RbBrCl2 (space group R-3m) by PBEsol+D3 → atomic volume 28.9 Å³ per atom
ScAlTe3 (space group Pmm2), 2 + 2 superlattice by DFT (PBEsol) → atomic volume 36.6 Å³ per atom
RuBC (space group Pmm2), 1 + 1 superlattice by TM → atomic volume 8.7 Å³ per atom
TaTiSi4 (space group F222), 1 + 1 superlattice by HSE06 hybrid DFT → atomic volume 14.1 Å³ per atom
SrPbH2O2ClBr (space group P3m1), 1 + 1 superlattice by r2SCAN meta-GGA → atomic volume 19.5 Å³ per atom
MnRhCoGa (space group F-43m) by DFT (PBEsol) → atomic volume 12.3 Å³ per atom
In3Ga3P4As2 (space group C222), 2 + 2 superlattice by MACE-MPA-0 (machine-learned potential) → atomic volume 24.6 Å³ per atom
Cs2Tl2NiPdSe4 (space group Pmn2_1), 2 + 2 superlattice by DFT (PBEsol) → atomic volume 28.4 Å³ per atom
TaVIr2 (space group P4/mmm), 1 + 1 superlattice by r2SCAN meta-GGA → atomic volume 14.8 Å³ per atom
BaZnSbF (space group P4/nmm) by r2SCAN meta-GGA → atomic volume 24.2 Å³ per atom; vs observed: volume = 24.08 Å³/atom (293 K, diffraction)
La2CoNiCu2Si4 (space group P4mm), 1 + 1 superlattice by r2SCAN meta-GGA → atomic volume 16.5 Å³ per atom
PtAg3 (space group Pm-3m) by r2SCAN meta-GGA → atomic volume 16.7 Å³ per atom
Ti3Ta (space group Pmmn) by DFT (PBEsol) → atomic volume 16.9 Å³ per atom
BaCaMg4Sb4 (space group Cmmm), 1 + 1 superlattice by HSE06 hybrid DFT → atomic volume 29.4 Å³ per atom
MgIr2Sn2 (space group Pmmn) by DFT (PBEsol) → atomic volume 18.6 Å³ per atom
Mo2C (dimolybdenum carbide) (space group P-3m1) by DFT (PBEsol) → atomic volume 12.3 Å³ per atom